Bi₂₄RuTe₂₃Se₂₄ (Cm, monoclinic) by r2SCAN+rVV10 (remark: the magnetic order is undecided) => largest atomic moment 0.65 μB, magnetisation 0.01 T, size of the spin polarisation at Fermi level 3 %, lead of parallel spins over the best other order 1 meV per magnetic atom
TiFe₁₄Al (Cmmm, orthorhombic) by r2SCAN => largest atomic moment 2.82 μB, magnetisation 2.05 T, size of the spin polarisation at Fermi level 28 %
VZn₆ (Fm-3m, cubic) by r2SCAN+rVV10 => largest atomic moment 1.49 μB, magnetisation 0.17 T, size of the spin polarisation at Fermi level 76 %, lead of parallel spins over the best other order 63 meV per magnetic atom
BaVN2 (P4/nmm) by r2SCAN => largest atomic moment 0.65 μB, magnetisation 0.00 T, lead of parallel spins over the best other order -16 meV per magnetic atom
CePtZn (Pnma, orthorhombic) by r2SCAN (remark: the magnetic order is undecided) => largest atomic moment 0.90 μB, magnetisation 0.19 T, size of the spin polarisation at Fermi level 50 %, lead of parallel spins over the best other order 0.0 meV per magnetic atom
lepidocrocite (FeO(OH)) (Cmc2₁, orthorhombic) by r2SCAN+U+rVV10 => largest atomic moment 3.97 μB, magnetisation 0.00 T, lead of parallel spins over the best other order -106 meV per magnetic atom [expt.: FeO(OH) (Pnma): ordered moment 4.45 μB (powder, for Fe, neutron diffraction); FeO(OH) (α, goethite, Pnma): saturation magnetisation 0.0025 T (298 K, approximate, weak ferromagnetism of antiferromagnet)]
Y₇Ag₃ (P6₃mc, hexagonal) by r2SCAN => largest atomic moment 0.25 μB, magnetisation 0.09 T, size of the spin polarisation at Fermi level 19 %
TiVO₃ (R3c, rhombohedral) by r2SCAN => largest atomic moment 1.76 μB, magnetisation 0.00 T, lead of parallel spins over the best other order -116 meV per magnetic atom